formula; space group; experiment; theory; volume per atom [Å3/atom]
NaAlSiO4; No. 82; NaAlSiO4 (P32): volume 13.44 Å³/atom (300 K, diffraction); DFT-r2SCAN; 13.3
Ca(OH)2; No. 31; Ca(OH)2 (P-3m1): volume 10.84 Å³/atom (83 K, diffraction); r2SCAN+rVV10; 10.2
Sr2FeO3I; No. 107; -; r2SCAN+U+rVV10; 19.4
AgCrF5; No. 15; -; DFT-r2SCAN; 14.1
Mn2Rh2N; No. 139; -; DFT-PBE; 11.9
NaFe2GeN; No. 63; -; DFT-r2SCAN; 13.9
Sc5Ga3; No. 65; -; DFT-r2SCAN; 20.4
Zr6CoPd2; No. 140; -; DFT-r2SCAN; 19.6
U2OsC2; No. 139; -; DFT-PBE; 14.9
Ta2MoS6; Cm; -; r2SCAN+rVV10; 18.9
KCrN2F4; No. 119; -; r2SCAN+U; 15.0
Ba2AcNbO6; P21; -; DFT-r2SCAN; 16.9
rhombohedral LaNiO3; -; volume 11.25 Å³/atom (diffraction); r2SCAN+rVV10; 11.1
Tl2MnF6; No. 131; -; r2SCAN+U; 17.4
TlV5S8; No. 8; TlV5S8 (C2): volume 17.02 Å³/atom (diffraction); DFT-r2SCAN; 18.3
Y(ClO4)Cl2; No. 119; -; r2SCANh; 18.3
Rb2CuFeF6; No. 139; -; r2SCAN+U; 14.4
CoMn2HF5; P2/m; -; r2SCAN+U; 12.2
KZnSb; No. 194; volume 31.24 Å³/atom (diffraction); DFT-HSE06; 31.7
Zr2FeB3; No. 194; -; DFT-r2SCAN; 13.0
Ca(O2)2; No. 140; -; DFT-r2SCAN; 12.9
LiGaSiO4; I-4; LiGaSiO4 (R3): volume 11.64 Å³/atom (diffraction); DFT-PBE; 12.3
MnCoPt2; No. 123; -; DFT-r2SCAN; 14.1
Ba2GeMoO6; No. 225; -; r2SCAN+U; 12.8
Pb3FeAs8O24; C2/m; -; r2SCAN+U+rVV10; 12.1
ScCo3B; No. 221; -; DFT-PBE; 11.5
SrCaFeOsO6; No. 4; -; DFT-r2SCAN; 11.8
Co2Ni3Zn5; Cmmm; -; DFT-r2SCAN; 11.8
Ba2Mn3P2O2; No. 139; -; r2SCAN+rVV10; 18.4
wurtzite-derived Mg2SbN3; No. 36; -; DFT-HSE06; 13.4
CsAgF4; C2/m; -; DFT-r2SCAN; 18.4
Mn2Ni4InSn; P4/mmm; -; DFT-r2SCAN; 13.7